According to r2SCAN, CoSSe (Pmn21) has a magnetic moment of 0.33 μ_B/atom. At the HSE06 level, spinel Ga2O4Zn (Fd-3m) shows a calculated min. direct gap of 4.61 eV. At the r2SCAN level, Cr2ReO6 (P42/mnm) shows a largest atomic magnetic moment of 2.38 Bohr magnetons, a magnetization of 0.89 T and an energy gain of the FM state over the most stable alternative spin configuration of 4 meV per magnetic atom. As measured, it has an ordered moment of 1.63 μB (for Cr, 2 K, neutron powder diffraction). According to r2SCAN+rVV10, Br3I4Ta3Te (P3m1) has a calculated bandgap of 0.90 eV.